orthorhombic C4MoRuW2 (space group Pmm2); DFT (r2SCAN); bulk modulus B 380 GPa
Li3Au (space group Fm-3m); PET-OMAD-S (machine-learned potential); bulk modulus B 37 GPa
rhombohedral NaSbTe2 (space group R-3m); DFT (PBEsol); bulk modulus B 31 GPa
cubic AuGeSc (space group F-43m); PET-OMAD-S (machine-learned potential); bulk modulus B 109 GPa
monoclinic Al2Cu3LaO6 (space group C2/m); SevenNet-l3i5 (machine-learned potential); bulk modulus B 136 GPa
zinc-blende HgSe (space group F-43m), at 8 GPa; DFT (PBEsol); bulk modulus B 89 GPa; vs expt.: HgSe (F-43m) at ambient pressure: bulk modulus 50 GPa
tetragonal C2VZr (space group P4/mmm); PET-OMat-S (machine-learned potential); bulk modulus B 237 GPa
hexagonal LaYO3 (lanthanum yttriate) (space group P-6m2); DFT (PBEsol); bulk modulus B 107 GPa
trigonal Al2Si2Y (space group P-3m1); PET-OMAD-S (machine-learned potential); bulk modulus B 80 GPa
tetragonal N2TaTi2W (space group P4mm); PET-OMat-S (machine-learned potential); bulk modulus B 211 GPa
tetragonal NTiW (space group I4_1md); DFT (r2SCAN); bulk modulus B 277 GPa
TiN (titanium(III) nitride), at the lattice parameters of HfN; DFT (PBEsol); bulk modulus B 115 GPa; vs expt.: unstrained TiN (Fm-3m): bulk modulus 292 GPa